Calculated properties

Within r²SCAN, CdPd3O4 (space group Pm-3n) is found to have an elastic shear modulus of 47 GPa and a Young's modulus of 130 GPa.
quartz-type aluminum arsenate was studied in r²SCAN+rVV10, where its elastic shear modulus equals 27 GPa and its Young's modulus equals 65 GPa.
Within r²SCAN, Ac4GeTe3 (space group #65) is found to have an elastic shear modulus of 28 GPa and a Young's modulus of 71 GPa.
RbAgS3 (space group C2/c) was studied in r²SCAN, where its elastic shear modulus equals 6 GPa and its Young's modulus equals 16 GPa.
Within r²SCAN, ZrOsAs (space group #62) is found to have an elastic shear modulus of 97 GPa and a Young's modulus of 254 GPa.
Within r²SCAN, HfZr3O (space group #148) is found to have an elastic shear modulus of 66 GPa and a Young's modulus of 170 GPa.
Zr5NiGe3 (space group P63/mcm) was studied in r²SCAN, where its elastic shear modulus equals 72 GPa and its Young's modulus equals 183 GPa.
AgTaWO6 (space group R3) was studied in r²SCAN, where its elastic shear modulus equals 27 GPa and its Young's modulus equals 75 GPa.
Within r²SCAN+rVV10, Ba2GeN (space group P21/c) is found to have an elastic shear modulus of 10 GPa and a Young's modulus of 27 GPa.
Within r²SCAN+D4, CuC3N3H4Br (space group #2) is found to have an elastic shear modulus of 8 GPa and a Young's modulus of 22 GPa.
Within GGA-PBEsol, HfNbC (space group #31) is found to have an elastic shear modulus of 102 GPa and a Young's modulus of 263 GPa.
Rb3TlAu6Se5 (space group #190) was studied in r²SCAN+rVV10, where its elastic shear modulus equals 7 GPa and its Young's modulus equals 19 GPa.
Within r²SCAN, LuTi2Ga4 (space group I4/mmm) is found to have an elastic shear modulus of 66 GPa and a Young's modulus of 164 GPa.
Within r²SCAN, TiTa5C6 (space group #12) is found to have an elastic shear modulus of 230 GPa and a Young's modulus of 560 GPa. As measured, TiTa5C6 (alloy, Fm-3m) has a Young's modulus of 544 GPa.
Within r²SCAN, IrO3 (iridium trioxide) (space group #167) is found to have an elastic shear modulus of 103 GPa and a Young's modulus of 244 GPa.
Cs2ZnF4 (space group I4/mmm) was studied in r²SCAN+rVV10, where its elastic shear modulus equals 17 GPa and its Young's modulus equals 45 GPa.
ordered Hg0.25Cd0.75Te (space group #121) was studied in r²SCAN, where its elastic shear modulus equals 14 GPa and its Young's modulus equals 38 GPa.
HfNbAlC (space group #164) was studied in r²SCAN, where its elastic shear modulus equals 118 GPa and its Young's modulus equals 286 GPa.
Within r²SCAN+rVV10, BiSc6Te5 (space group #12) is found to have an elastic shear modulus of 34 GPa and a Young's modulus of 89 GPa.
CaFe2P2 (space group #139) was studied in GGA-PBEsol, where its elastic shear modulus equals 97 GPa and its Young's modulus equals 225 GPa.
NaAu4Ga2 (space group #14) was studied in r²SCAN, where its elastic shear modulus equals 26 GPa and its Young's modulus equals 70 GPa.
Within r²SCAN+rVV10, MgHg2Se3 (space group #9) is found to have an elastic shear modulus of 14 GPa and a Young's modulus of 38 GPa.
LiZr3Te6 (space group P-3m1) was studied in r²SCAN+D4, where its elastic shear modulus equals 22 GPa and its Young's modulus equals 52 GPa.
Within r²SCAN, Ti3GeN (space group #221) is found to have an elastic shear modulus of 58 GPa and a Young's modulus of 156 GPa.
InS (indium monosulfide) (space group #194) was studied in r²SCAN+rVV10, where its elastic shear modulus equals 17 GPa and its Young's modulus equals 44 GPa.
Ti3VGa2N2 (space group P3m1) was studied in r²SCAN, where its elastic shear modulus equals 123 GPa and its Young's modulus equals 297 GPa.
Within r²SCAN, ZrAl8C7 (space group #166) is found to have an elastic shear modulus of 131 GPa and a Young's modulus of 315 GPa.
ScTi2N3 (space group P-3m1) was studied in GGA-PBEsol, where its elastic shear modulus equals 189 GPa and its Young's modulus equals 461 GPa.
SnTe (tin telluride) (space group #62) was studied in r²SCAN+rVV10, where its elastic shear modulus equals 16 GPa and its Young's modulus equals 39 GPa. When SnTe (Fm-3m) is measured, the shear modulus is 20.8 GPa (isotropic average of measured elastic constants) and the Young's modulus is 51.2 GPa (ultrasonic pulse echo).
Within r²SCAN+rVV10, Y3As2Te (space group #164) is found to have an elastic shear modulus of 52 GPa and a Young's modulus of 127 GPa.
Within r²SCAN+rVV10, NbTe4 (niobium tetratelluride) (space group #124) is found to have an elastic shear modulus of 25 GPa and a Young's modulus of 63 GPa.
Within r²SCAN, YNiIn2 (space group Cmcm) is found to have an elastic shear modulus of 47 GPa and a Young's modulus of 119 GPa.